Computed values

compound & symmetry & system & lab value & functional & remark & result \\
\hline
CuSnO$_{2}$ & P4mm, No. 99 & - & - & DFT (LDA) & doubtful: it relaxed to a cell whose proportions differ from the given one's by over 8% & density of states within about 0.2 eV of the Fermi level 0.447 states/eV per atom; mean Fermi velocity 3.450 10⁵ m/s \\
Li$_{3}$La & P4/mmm, No. 123 & - & - & DFT (PBEsol) & - & formation energy 0.30 eV/atom \\
ordered MgS$_{0.5}$Te$_{0.5}$ & P4/mmm, No. 123 & at 4 GPa & - & DFT (PBE) & doubtful & hole mass (harmonic mean over directions) 0.362 m_e \\
AlB2-type HfB$_{2}$ & - & - & a = 3.14, c = 3.48 Å (powder), density = 11.2 g/cm³ (AlB2 type, X-ray density) & DFT (PBEsol) & - & lattice constant a 3.126 Å; lattice constant c 3.449 Å; density 11.38 g/cm³; mean distance to the nearest neighbour 2.035 Å; shortest distance from B to its first shell of neighbours 1.805 Å; longest distance from B to its first shell of neighbours 1.805 Å \\